α-CuInSe₂
functional: B3LYP
polycrystalline shear modulus G: 23.4 GPa
tensile modulus (isotropic): 60.5 GPa
ν_iso: 0.296
elastic stiffness coefficient c11: 67.7 GPa
elastic stiffness coefficient c12: 39.2 GPa
elastic stiffness coefficient c13: 40.1 GPa
experiment: shear modulus = 21.81 GPa (polycrystal, 295 K, from pulse-echo speeds of sound), Young's modulus = 68.8 GPa (chalcopyrite, ultrasound), Poisson's ratio = 0.35 (polycrystal, 295 K, from pulse-echo speeds of sound)

Sn₄As₃ (R3̄m, #166)
functional: r2SCAN+D3
cell length a: 4.086 Å
unit cell dimension c: 36.047 Å
experiment: a = 4.09, c = 36.06 Å (laitakarite type)

scheelite CaWO₄
functional: GGA-PBEsol
remark: of the electrons alone, at long wavelengths
optical index n: 1.98
birefringence: 0.0203
experiment: refractive index = 1.92 (at 430 nm), size of the birefringence = 0.016 (scheelite, at 589 nm, natural)

monoclinic CsH₂PO₄ (P2₁/m, #11)
functional: r2SCAN0
cell length a: 4.896 Å
unit-cell edge length b: 6.283 Å
unit cell dimension c: 7.877 Å
angle between the a and c axes: 108.32 deg
experiment: a = 7.899, b = 6.325, c = 4.89 Å (200 K, experimental value quoted from Frazer et al., on the paper's own axes)